First-principles data

Within PET-OMat-S (machine-learned potential), AgInPI (R3m) is found to have a volume of 25 Å³/atom.
In experiments on Fe (Fm-3m), the C12 is 122 GPa (fcc, 1428 K), the C44 is 77 GPa (γ (fcc), single crystal, 1428 K, adiabatic, approximate) and the ordered moment is 0.7 μB (fcc, for Fe, metastable fcc phase). In experiments on Fe (Im-3m), the Poisson's ratio is 0.293 (293 K, soft), the longitudinal speed of sound is 5.9 km/s (typical value) and the transverse speed of sound is 3.25 km/s. Within PBE, fcc Fe (Fm-3m) (remark: not the ground state) is found to have an elastic constant C12 of 151.8 GPa, an elastic constant C44 of 187.8 GPa, a largest spin moment on one atom of 1.032 μB, a Poisson's ratio (Hill average) of 0.228, a longitudinal speed of sound in a polycrystal of 6.822 km/s and a transverse speed of sound in a polycrystal of 4.048 km/s.
Experimentally, SrRuO3 (orthorhombic perovskite, Pnma) has a saturation moment per atom of 0.28 μB. cubic perovskite SrRuO3 was studied in WC (remark: doubtful), where its net magnetic moment equals 0.3 μB/atom.
Within PET-OMAD-S (machine-learned potential), SnSi3Ge4 (Amm2) (-3% biaxial strain in the (010) plane, other dimensions held) is found to have an energy relative to the unstrained cell of 21.73 meV/atom and a mean in-plane stress, positive in tension of -5.411 GPa.
tetragonal Ca2HfRuO6 (#123) was studied in PBE (remark: doubtful), where its density of states within about 0.2 eV of the Fermi level equals 0.263 states/eV per atom, its spin polarisation near the Fermi level equals -48.66 % and its largest spin moment on one atom equals 1.400 μB.
trigonal GeSSe (#156) was studied in PBE+D3, where its lowest optical phonon at the zone centre (negative if imaginary) equals 137.2 cm⁻¹.
monoclinic ordered Ge1.5Sn1.5N4 (#6) (-2% uniaxial strain along [001]) was studied in PBE (remark: doubtful), where its hole mass (harmonic mean over directions) equals 1.385 m_e.
CdZnF4 (Cmmm) was studied in PBEsol, where its static dielectric constant equals 8.
MgMnSe2 (P-3m1) was studied in PBE (remark: not the ground state), where its mean electron effective mass equals 0.74 m_e.
In the lab, unstrained ZnS (phase not stated) shows an electron mass of 0.28 m_e (at Γ). ZnS (P63mc) (-0.8% biaxial strain in the (0001) plane) was studied in r2SCAN, where its mean electron effective mass equals 0.20 m_e.
Within revTPSS, AuLiZn2 (Fm-3m) is found to have a density of states within about 0.2 eV of the Fermi level of 0.243 states/eV per atom and a mean Fermi velocity of 12.99 10⁵ m/s.
hexagonal TiSiC2 (#186) (-1% biaxial strain in the (0001) plane) was studied in PET-OMAD-S (machine-learned potential) (remark: without LO-TO splitting), where its highest zone-center phonon frequency equals 798 cm-1.
hexagonal LiMg7 (#187) was studied in LDA, where its density of states within about 0.2 eV of the Fermi level equals 0.374 states/eV per atom.
Within PBEsol, cubic SrZrO3 is found to have a transverse speed of sound in a polycrystal of 4.204 km/s and an elastic Debye temperature of 575.9 K.
Hf3TiAl2C2 (P-6m2) was studied in PET-MAD-S 1.6 (machine-learned potential), where its bulk modulus equals 133 GPa.
Within WC, orthorhombic HfNiSi2 (#31) (+1% biaxial strain in the (001) plane) is found to have a calculated band gap of 0.0 eV.
Within PBEsol, FeIr2Sn3 (Cmmm) is found to have a density of states within about 0.2 eV of the Fermi level of 0.853 states/eV per atom, a spin polarisation near the Fermi level of -63.32 % and a largest spin moment on one atom of 1.669 μB.
orthorhombic HfMnAl (#38) was studied in PBE, where its lattice constant a equals 8.355 Å, its lattice constant b equals 5.186 Å and its lattice constant c equals 8.831 Å.
Within PBEsol, a free-standing 2D crystal of ordered GaTe0.5Se0.5 (+2% uniaxial strain in its plane, at right angles to a shortest lattice vector, other dimensions held) (remark: doubtful) is found to have an electron affinity of 4.3 eV.
Within MACE-MPA-0 (machine-learned potential), antiperovskite La3AlN (Pm-3m) is found to have a lowest optical phonon at the zone centre (negative if imaginary) of 44.31 cm⁻¹.
Experiment gives AgBr (Fm-3m) a volume of 24.04 Å³/atom (diffraction). Within PBEsol, rock-salt AgBr (#225) is found to have a volume of 23 Å³/atom.
tetragonal CoF2 (#136) (-0.8% biaxial strain in the (001) plane) was studied in SevenNet-l3i5 (machine-learned potential), where its energy relative to the unstrained cell equals 0.606 meV/atom and its mean in-plane stress, positive in tension equals -1.009 GPa.
Within PBE+D3, cubic GaAlC (#216) is found to have a formation energy of 1.0 eV/atom.
Within PBE, In2GaAsSb2 (P3m1) (at 3 GPa) (remark: without LO-TO splitting) is found to have a highest zone-center phonon frequency of 216 cm-1.
Within r2SCAN, tetragonal VHfZrNbO8 (#82) is found to have a volume of 11 Å³/atom.
Within EAM (force field), orthorhombic TiW6 (#69) is found to have a shear modulus (Hill average) of 128.3 GPa and a Young's modulus (Hill average) of 330.7 GPa.
orthorhombic Ca2TiSnO6 (#38) was studied in MACE-MPA-0 (machine-learned potential), where its volume equals 13 Å³/atom.
Within CHGNet 0.3.0 (machine-learned potential), a free-standing 2D crystal of WTe2 is found to have a lowest optical phonon at the zone centre (negative if imaginary) of 85.10 cm⁻¹.
hexagonal CaMg14Ta (#187) was studied in PET-OMAD-S (machine-learned potential) (remark: without LO-TO splitting), where its highest zone-center phonon frequency equals 278 cm-1.
rhombohedral InAlO3 (#155) was studied in WC, where its calculated smallest direct gap equals 2.794 eV.
Within PBE, orthorhombic Ba2BiTaO6 (#25) (+4.5% biaxial strain in the (100) plane, other dimensions held) is found to have an energy relative to the unstrained cell of 22.51 meV/atom and a mean in-plane stress, positive in tension of 4.017 GPa.
rhombohedral Zr6TiN7 (#166) (+1.5% biaxial strain in the (0001) plane) was studied in LDA, where its density of states within about 0.4 eV of the Fermi level equals 0.340 states/eV per atom, its energy relative to the unstrained cell equals 7.177 meV/atom and its mean in-plane stress, positive in tension equals 6.775 GPa.